Within sX-LDA, Pb2Sn2SeTe2S in Pm (remark: doubtful: it includes the strain energy of another functional's geometry) is found to have an energy of mixing from Pb2Sn2SeTe3 and Pb2Sn2SeS3 in the R3m structure of 16.02 meV/atom.
the Nb7Ru (100) surface in I4/mmm, no. 139 (9.1 Å thick film) was studied in HSE12s, where its computed band gap equals 0.00 eV.
Ag substituting for Ir (6-fold site) in Sc4Ir7Ge6 in Im-3m (7.14% Ag) was studied in DFT-LDA, where its density of states within about 0.4 eV of the Fermi level equals 0.413 states/eV per atom.
Within r2SCAN+D3(BJ), Sb2Te3Se2 in Cm, no. 8 is found to have a formation energy of 0.00 eV/atom.
Within r2SCAN meta-GGA, Sr on the Rh site in WRh3 in P63/mmc, no. 194 (x_Sr = 8.33%) is found to have a lattice constant a of 5.633 Å, a lattice constant c of 4.413 Å, a mean distance from the doped site to its 12 nearest neighbours of 2.869 Å and a change in volume per atom of 6.843 %.
Within r2SCAN meta-GGA, IrSn4 in P4/nbm, no. 125 is found to have a volume of 23.2 Å³/atom. Measurements on IrSn4 (I41/acd) find a volume of 22.66 Å³/atom (diffraction).
In on the Pd site in SrPdAgGe2 in I-4m2, no. 119 (sublattice concentration 1/5) was studied in optB86b-vdW (remark: doubtful: it includes the strain energy of another functional's geometry), where its substitution energy equals 0.62 eV.
Mg3HfPd4 in P4/mmm, no. 123 was studied in DFT (PBEsol), where its lowest optical phonon at the zone centre (negative if imaginary) equals 59.88 cm⁻¹.
The (001) surface of CrRh2Te4 in C2/m (17.8 Å film) was studied in DFT (PBEsol), where its net magnetic moment equals 0.41 μB/atom.
Within HSE06 hybrid DFT, Zn on the Ga site in Y2Ir3Ga in R-3m, no. 166 (sublattice concentration 1/4) is found to have a substitution energy of 0.89 eV.
BaCuSi2P3 in P21/m, no. 11 was studied in r2SCAN+SOC, where its computed widest gap near the Fermi level equals 0.769 eV and its computed gap between filled and empty levels equals 0.769 eV.
A nanosheet of CdI2-type HfS2 (2-layer) was studied in DFT-LDA, where its hole mass (harmonic mean over directions) equals 0.241 m_e.
Within HSE06 hybrid DFT, the RuIrCu (001) surface in P4/nmm, no. 129 (10.8 Å thick film) (remark: doubtful: it includes the strain energy of another functional's geometry) is found to have a surface energy of 3.48 J/m2.
Within PET-OMat-S (machine-learned potential), Ti2ZnGe3 in Amm2, no. 38 is found to have a formation energy of -0.40 eV/atom.
Within r2SCAN meta-GGA, the (110) surface of AuAgIn in I4mm (9.0 Å film) (remark: doubtful) is found to have a density of states within about 0.2 eV of the Fermi level of 0.266 states/eV per atom.
Within DFT (PBEsol), Au substituting for Mo in MoB in C2/c (1 in 14) is found to have a density of states within about 0.4 eV of the Fermi level of 0.429 states/eV per atom.
Within PBE0, BeZnCuGaSe4 in I-4, no. 82 is found to have an energy of mixing from Be2CuGaSe4 and Zn2CuGaSe4 in the I-42m structure of -3.224 meV/atom.
A neutral vacant Ta site (site 2 of 2) in Ta2TiC3 in P-3m1, no. 164 (48-atom supercell, elemental reference states) was studied in r2SCAN+SOC (remark: doubtful: it includes the strain energy of another functional's geometry), where its formation energy equals 5.20 eV.
Within r2SCAN+SOC, Ba2YAg3Bi4 in P-4m2 is found to have a density of states within about 0.4 eV of the Fermi level of 0.400 states/eV per atom.
Co on the Pd site in ThPdPb in F-43m, no. 216 (sublattice concentration 1/8) was studied in HSE06 hybrid DFT (remark: doubtful: it includes the strain energy of another functional's geometry), where its substitution energy equals 2.51 eV.
Within DFT (PBEsol), a slab model of the (10-10) surface of Y3PtZn3Si2 (thickness: approx. 12 Å, indexing: ordered cell, substitution: La for outermost Y) is found to have a work function of 2.61 eV.
the BaUTe4 (110) surface in C2/m, no. 12 (11.1 Å thick film) was studied in DFT (PBEsol), where its net magnetic moment equals 0.33 μB/atom.
Within DFT-LDA, Al3AsSb2 in P63mc is found to have a transverse speed of sound in a polycrystal of 2.758 km/s and an elastic Debye temperature of 307.4 K.
Within DFT (PBEsol), the MgAu2AgAl2 (10-10) surface in P-3m1, no. 164 (11.6 Å thick film) is found to have a surface energy of 1.29 J/m2.
Cd2ZnS2Te in Imm2, no. 44 was studied in PET-MAD-S 1.6+D3(BJ) (machine-learned potential), where its formation energy equals -0.75 eV/atom.
The (100) surface of GaI2 in C2 (12.4 Å film) was studied in HSE06 hybrid DFT, where its electron affinity equals 3.56 eV.
A sheet of Hf3TiS4Se4 in Cm (1 layer) was studied in rVV10, where its electron affinity equals 5.52 eV.
Hf substituting for Sr in BaSr2Pd in Cmcm (1 in 12) was studied in r2SCAN+SOC, where its density of states within about 0.4 eV of the Fermi level equals 0.864 states/eV per atom.
Fe on the Ir site in Ca3Ir2Ge4 in C2/m, no. 12 (sublattice concentration 1/8) was studied in DFT (PBEsol), where its density of states within about 0.4 eV of the Fermi level equals 0.451 states/eV per atom and its spin polarisation near the Fermi level equals -1.84 %.
Within DFT (PBEsol), the (100) surface of Mn3Si in Pmmn (8.2 Å film) (remark: doubtful) is found to have a surface energy of 2.31 J/m2.
Within optPBE-vdW, a neutral Cu-on-Zr antisite in ZrCuGaGe in P4/nmm (32-atom cell) is found to have a density of states within about 0.4 eV of the Fermi level of 0.483 states/eV per atom.
Within DFT (PBEsol), Na2LaYTe3S in Pm, no. 6 is found to have a formation energy of -1.43 eV/atom.